Substitutional tungsten on the magnesium site (W_Mg) in LiNbO3-type MgTiO₃ (1 in 8) was studied in DFT-PBEsol, where its calculated widest gap near the Fermi level equals 2.647 eV and its calculated gap between filled and empty levels equals 0.270 eV. Experiment gives undoped MgTiO3 (R-3) a band gap of 3.7 eV (298 K).
Within DFT-HSE06, Al substituting for Zn (site 2 of 3) in MgZnO2 in Pmm2 (1 in 8) is found to have a calculated widest gap near the Fermi level of 3.192 eV and a calculated gap between filled and empty levels of 0.000 eV. In the lab, MgZnO2 (alloy, P63mc) shows a band gap of 4.5 eV (film).
Within DFT-HSE06, cubic Co₄B₆O₁₃ in I4̄3m (remark: not the ground state) is found to have a calculated widest gap near the Fermi level of 4.587 eV, a calculated gap between filled and empty levels of 4.587 eV and a largest spin moment on one atom of 2.625 μB.
Within DFT (LDA), Na substituting for Al in chalcopyrite AgAlSe2 in I-42d (25% Na) (remark: doubtful) is found to have a calculated widest gap near the Fermi level of 1.063 eV. In experiments on undoped AgAlSe2 (I-42d), the band gap is 2.55 eV.
Within DFT-HSE06, substitutional magnesium on the aluminum site (Mg_Al) (site 2 of 3) in triclinic Ga₂Al₃AsSb₄ in P1 (1 in 12) is found to have a calculated widest gap near the Fermi level of 1.016 eV and a calculated gap between filled and empty levels of 0.000 eV.
Within WC, substitutional phosphorus on the nitrogen site (P_N) in orthorhombic BaLaNO in Pmc2₁ (25% P) is found to have a calculated widest gap near the Fermi level of 1.304 eV and a calculated gap between filled and empty levels of 1.304 eV.
Cs3RhF6 in R-3 was studied in DFT-r2SCAN, where its calculated widest gap near the Fermi level equals 2.762 eV and its calculated gap between filled and empty levels equals 2.762 eV.
Within DFT-HSE06, substitutional iridium on the gallium site (Ir_Ga) in rocksalt GaN (1 in 27) is found to have a calculated widest gap near the Fermi level of 1.591 eV and a calculated gap between filled and empty levels of 1.591 eV. When undoped GaN (2H, P63mc) is measured, the band gap is 3.39 eV (300 K).
A neutral Mg interstitial in Mg2CdHgTe4 in I-4 (32-atom cell) was studied in DFT-PBEsol, where its calculated widest gap near the Fermi level equals 0.576 eV and its calculated gap between filled and empty levels equals 0.576 eV.
Substitutional oxygen on the fluorine site (O_F) (site 2 of 2) in monoclinic LiVF₆ in C2/m (16.7% O) was studied in DFT-HSE06 (remark: doubtful), where its calculated widest gap near the Fermi level equals 2.834 eV.
Substitutional chlorine on the germanium site (Cl_Ge) in cubic antiperovskite Ca₃GeO in Pm3̄m (1 in 8) was studied in DFT-HSE06 (remark: doubtful: the moment doesn't fit the electron count, so bands are partly filled on this k-mesh), where its calculated widest gap near the Fermi level equals 0.398 eV, its calculated gap between filled and empty levels equals 0.000 eV, its net spin moment of the cell equals 0.750 μB and its largest spin moment on one atom equals 0.044 μB. When undoped Ca3GeO (Imma) is measured, the band gap is 0.8 eV (powder, diffuse reflectance).
Bi substituting for Sb (site 2 of 2) in SbS2 in C2/m (1 in 12) was studied in HSE06+D3(BJ), where its calculated widest gap near the Fermi level equals 1.537 eV and its calculated gap between filled and empty levels equals 1.537 eV.
Substitutional lead on the indium site (Pb_In) in orthorhombic InAl₃PAs₃ in Pmm2 (1 in 4) was studied in DFT-HSE06, where its calculated widest gap near the Fermi level equals 0.955 eV and its calculated gap between filled and empty levels equals 0.000 eV.
Within DFT-HSE06, a neutral Se interstitial in NiAs-type MgSe in P63/mmc (36-atom cell) is found to have a calculated widest gap near the Fermi level of 3.233 eV and a calculated gap between filled and empty levels of 3.233 eV. In experiments on undoped MgSe (zinc blende, F-43m), the band gap is 4.05 eV (300 K).
Within HISS, a neutral S interstitial in Sn5S6Se4 in P-3m1 (45-atom cell) is found to have a calculated widest gap near the Fermi level of 1.202 eV and a calculated gap between filled and empty levels of 1.202 eV. In the lab, undoped SnS1.2Se0.8 (alloy, P-3m1) shows a band gap of 1.71 eV (300 K, piezoreflectance).
A neutral Si-on-C antisite (next to 1 C) in SiC in Amm2 (48-atom cell) was studied in DD-r2SCANH, where its calculated widest gap near the Fermi level equals 1.153 eV and its calculated gap between filled and empty levels equals 1.153 eV. Measurements on undoped SiC (α, P63mc) find a band gap of 3.03 eV.